Simulation summary

Q: What does r2SCAN give for Pb<sub>3</sub>Sn<sub>2</sub>CdTe<sub>6</sub> in C2/m?
A: The avg. NN distance at the Cd site (6 neighbors) is 3.100 Å.

Task: estimate the PET-OMAD-S+D3(BJ) (machine-learned potential) result for Mg2STe in I-42d (at 1 GPa).
Answer: lattice thermal conductivity (κ<sub>xx</sub> + κ<sub>yy</sub> + κ<sub>zz</sub>)/3 at room temperature 4.355 W m⁻¹ K⁻¹, phonon thermal conductivity perpendicular to the c-axis at room temperature 4.471 W m⁻¹ K⁻¹, c-axis κ<sub>lat</sub> at room temperature 4.123 W m⁻¹ K⁻¹ and average κ<sub>L</sub> at room temperature (isotopically pure) 4.455 W m⁻¹ K⁻¹

Task: estimate the PBEsol result for NaCd<sub>2</sub>GaSe<sub>3</sub>S in Cm.
Answer: bulk elastic modulus 43 GPa

Task: estimate the DD-r2SCANH result for AlBN<sub>2</sub> in P-4m2 (+2% biaxial strain in the (001) plane, other dimensions held).
Answer: calculated E<sub>g</sub> 4.81 eV

Task: estimate the PBEsol result for ordered Cd<sub>0.75</sub>Zn<sub>0.25</sub>Se<sub>0.75</sub>Te<sub>0.25</sub> in P3m1.
Answer: bulk elastic modulus 51 GPa

Task: estimate the HSE06 result for ordered Sc<sub>0.25</sub>In<sub>0.25</sub>Al<sub>0.5</sub>N in P-4m2 (+0.8% biaxial strain in the (001) plane).
Answer: calculated E<sub>g</sub> 3.12 eV

Q: What does PBEsol give for AgIn<sub>2</sub>Ga in Cm?
A: The lowest optical phonon frequency at Γ (imaginary shown as negative) is 42.95 cm-1.

Task: estimate the r2SCAN result for Sc<sub>3</sub>SbBi<sub>2</sub> in P-3m1.
Answer: E<sub>f</sub> -0.95 eV/atom

Q: What does HISS+SOC give for La4CuIn3 in Pmm2?
A: The volume is 31.4 A^3/atom.

Task: estimate the PBEsol result for ordered SnSi<sub>1.5</sub>Ge<sub>0.5</sub>C<sub>2</sub> in R3m (at 3 GPa) (remark: without LO-TO splitting).
Answer: ω<sub>max</sub>(Γ) 828 cm-1

Q: What does r2SCAN+D3(BJ)-ATM give for Zr2TiGa in P4/mmm?
A: The electronic density of states near the Fermi level (within about 0.2 eV) is 0.822 states/eV per atom and the mean carrier speed at the Fermi energy is 2.946 10⁵ m/s.

Task: estimate the MACE-MPA-0 (machine-learned potential) result for Hf<sub>2</sub>GaB<sub>6</sub> in P6/mmm.
Answer: E<sub>f</sub> -0.48 eV/atom

Task: estimate the LDA result for In<sub>4</sub>Bi in P-3m1 (+0.8% uniaxial strain along [1-100]).
Answer: volume 26.3 A^3/atom

Task: estimate the r2SCAN result for Rb2WO2F4 in C2/m.
Answer: calculated direct gap E<sub>g</sub>,dir 2.877 eV

Q: What does PBEsol give for LiGaSiSe4 in I-4?
A: The calculated direct gap E<sub>g</sub>,dir is 2.715 eV.

Q: What does PET-OMAD-S (machine-learned potential) give for CsRb4I2Cl3 in Immm?
A: The E<sub>f</sub> is -1.81 eV/atom.

Q: What does PBEsol give for Cu2AlGaS4 in I-4 (remark: doubtful)?
A: The average electronic part of the relative permittivity is 7.763 and the directionally averaged long-wavelength refractive index is 2.786.

Task: estimate the r2SCAN result for In<sub>2</sub>O<sub>3</sub> in C2/m (+3% uniaxial strain along [100], other dimensions held) (remark: without LO-TO splitting).
Answer: ω<sub>max</sub>(Γ) 603 cm-1
In experiments on In2O3 (Ia-3), the highest zone-centre phonon is 636 cm⁻¹ (at 10 K, by Raman spectroscopy, on a single crystal).

Q: What does EAM (force field) give for CoAu in P4/nmm (remark: without LO-TO splitting)?
A: The ω<sub>max</sub>(Γ) is 245 cm-1.

Q: What does HSE06 give for Ni<sub>2</sub>B in I4/mcm (at 3 GPa) (remark: without LO-TO splitting)?
A: The ω<sub>max</sub>(Γ) is 471 cm-1.

Task: estimate the PET-OMat-S (machine-learned potential) result for NbO in Pm-3m (+1% uniaxial strain along [111], other dimensions held).
Answer: lowest optical phonon frequency at Γ (imaginary shown as negative) 126.4 cm-1

Task: estimate the HSE06 result for InGa<sub>2</sub>P<sub>3</sub> in P3m1 (-0.8% biaxial strain in the (0001) plane).
Answer: calculated direct gap E<sub>g</sub>,dir 1.918 eV

Q: What does MVS give for LaBiO4 in C2/c (remark: doubtful)?
A: The hole effective mass m<sub>h</sub>* harmonically averaged over directions is 2.284 m₀.

Task: estimate the PBEsol result for half-Heusler TaIrSn.
Answer: E<sub>f</sub> -0.51 eV/atom